First-principles data

tetragonal Gd2MgGe2 (space group P4/mbm, no. 127) by PBE+U => volume 23.3 Å³ per atom [experiment: volume 22.77 Å³/atom (diffraction)]
monoclinic PbTlMg10 (space group C2, no. 5) by DFT (r2SCAN) => volume 23.0 Å³ per atom
trigonal Zn3Hg3S5Se (space group P3m1, no. 156) by DFT-PBEsol => volume 22.8 Å³ per atom
orthorhombic ordered Si0.5Ge0.5 (space group Pmma, no. 51) by PET-MAD-S 1.6 (machine-learned potential) => volume 21.4 Å³ per atom
rhombohedral ordered CdS0.5Se0.5 (space group R3m, no. 160) by DFT-PBE => volume 27.9 Å³ per atom
monoclinic Re2CrZr2B6 (space group C2/c, no. 15) by DFT-PBE => volume 11.1 Å³ per atom
orthorhombic ordered Ta0.5Nb0.5P (space group Imm2, no. 44), under uniaxial strain of +0.75% in the [010] direction by PET-MAD-S 1.6 (machine-learned potential) => volume 15.9 Å³ per atom
tetragonal LaNaAsI (space group P4/mmm, no. 123) by PET-OMat-S (machine-learned potential) => volume 31.7 Å³ per atom
monoclinic PbCdPt2Ce2 (space group Cm, no. 8), +1.5% (001) biaxial strain by MACE-MPA-0 (machine-learned potential) => volume 25.2 Å³ per atom
tetragonal ordered CrSe0.25Te0.75 (space group P4mm, no. 99) by vdW-DF-cx (remark: not the ground state) => volume 21.0 Å³ per atom
trigonal Zn8CdMgSe10 (space group P3m1, no. 156), -1.5% (10-10) biaxial strain by PET-OMAD-S (machine-learned potential) => volume 22.9 Å³ per atom
cubic SnNiC (space group F-43m, no. 216) by DFT-PBEsol => volume 13.9 Å³ per atom
rhombohedral diantimony tritelluride (space group R-3m, no. 166), -0.5% (0001) biaxial strain by CHGNet 0.3.0+D3(BJ) (machine-learned potential) => volume 31.6 Å³ per atom [experiment: unstrained Sb2Te3 (R-3m): volume 31.97 Å³/atom (302 K, diffraction)]
trigonal elemental selenium (space group P3221, no. 154), under uniaxial strain of -1.5% in the [11-20] direction by revPBE+D3 => volume 26.9 Å³ per atom [experiment: unstrained Se (P3121): volume 26.10 Å³/atom (diffraction)]
tetragonal Re2AuLiO8 (space group I-4, no. 82) by DFT-PBEsol => volume 13.1 Å³ per atom
tetragonal TiSnBa2O6 (space group P4/mmm, no. 123), +0.5% (110) biaxial strain by PET-OMat-S (machine-learned potential) => volume 14.0 Å³ per atom
tetragonal ZrTaN2 (space group P4/mmm, no. 123) by MACE-MPA-0 (machine-learned potential) => volume 11.6 Å³ per atom
CuO (space group P42/mmc) by DFT-PBEsol => volume 10.7 Å³ per atom [experiment: CuO (C2/c): volume 10.13 Å³/atom (diffraction)]
hexagonal Cd3Co2Mg2 (space group P63/mmc, no. 194) by DFT-PBE => volume 18.2 Å³ per atom
GeSi3 (space group P-4m2), +3.6% biaxial strain in the (100) plane by DFT-PBEsol => volume 21.8 Å³ per atom
orthorhombic VTiO4 (space group Pnc2, no. 30), under uniaxial strain of -3% in the [001] direction by DFT-PBEsol => volume 9.8 Å³ per atom
NaCl-type gallium mononitride by DFT (LDA) => volume 9.3 Å³ per atom [experiment: GaN (P63mc): volume 11.52 Å³/atom (diffraction)]
Hf2ZrCN2 (space group C2), Imm2 order by DFT-PBEsol => volume 11.8 Å³ per atom
rhombohedral ordered Hf0.5Zr0.5Se2 (space group R-3m, no. 166) by MACE-MPA-0 (machine-learned potential) => volume 22.0 Å³ per atom